Y₂SSe₂ (R3m) by LDA → volume 25.6 Å³ per atom
NiS (Cmc21) by PET-OMat-S (machine-learned potential) → volume 15.8 Å³ per atom [expt.: NiS (R3m): volume 14.02 Å³/atom (diffraction)]
CSe2 (Pa-3), at 4 GPa by rVV10 → volume 23.5 Å³ per atom
Ge5Si7C4 (Pm), at 15 GPa by GFN1-xTB (tight binding) → volume 15.0 Å³ per atom
Se (C222₁), -2% axial strain in the [010] direction by r²SCAN+D3(BJ) (remark: doubtful: it relaxed to a cell whose proportions differ from the given one's by over 8%) → volume 28.8 Å³ per atom [expt.: unstrained Se (P21/c): volume 29.25 Å³/atom (150 K, diffraction)]
CaMn₂As₂ (P3̄m1) by N12 (remark: not the ground state) → volume 17.5 Å³ per atom
Mo₃RuIrPt (Amm2), at a pressure of 16 GPa by r²SCAN → volume 14.2 Å³ per atom
Ru₃Rh₃Al₂ (Pmmm) by LDA → volume 13.3 Å³ per atom
CaAg₆Ge₂ (P4/mmm) by SOGGA → volume 18.2 Å³ per atom
BaC₂ (C2/c) by PBEsol → volume 22.5 Å³ per atom
TiPtO4 (Cmmm) by r²SCAN+D3(BJ) → volume 10.7 Å³ per atom
Ti3NbSi2 (Cmme) by r²SCAN → volume 15.6 Å³ per atom
AlGa₄NSb₄ (R3m) by PBEsol → volume 24.8 Å³ per atom
ordered Mg₀.₂₅Cd₀.₂₅Hg₀.₅S (Pmm2) by SCAN+rVV10 → volume 24.5 Å³ per atom
Y₅Ti₃N₈ (R3̄m), -1.6% axial strain in the [11̄00] direction by PET-OMat-S (machine-learned potential) → volume 12.4 Å³ per atom
CsCuC₂ (P4₂/mmc) by r²SCAN → volume 28.0 Å³ per atom
Cs₅AuO₂Se (P4/mmm) by HSE06 → volume 37.9 Å³ per atom
Ta6W5Co (Immm) by r²SCAN → volume 16.4 Å³ per atom
VCo₃ (P6₃/mmc), biaxially strained by -2% in the (101̄0) plane by r²SCAN+rVV10 → volume 10.1 Å³ per atom [expt.: unstrained VCo3 (P6/mmm): volume 11.21 Å³/atom (diffraction)]
La₆PAs₅ (C2/m) by r²SCAN → volume 29.4 Å³ per atom
Mn₂Fe₃Ni₅ (P4/mmm) by MACE-MPA-0 (machine-learned potential) → volume 11.5 Å³ per atom
PuRh₂ (Fd3̄m) by PET-OMat-S (machine-learned potential) → volume 17.5 Å³ per atom [expt.: volume 17.49 Å³/atom (diffraction)]
C10H8N2S2 (P21/c), at 1.5 GPa by PET-MAD-S 1.6+D3(BJ) (machine-learned potential) → volume 9.7 Å³ per atom [expt.: C10H8N2S2 (P21/c) at ambient pressure: volume 10.94 Å³/atom (153 K, diffraction)]
Sc4Ni6SnGe3 (Pm), at 3 GPa by PBEsol → volume 14.6 Å³ per atom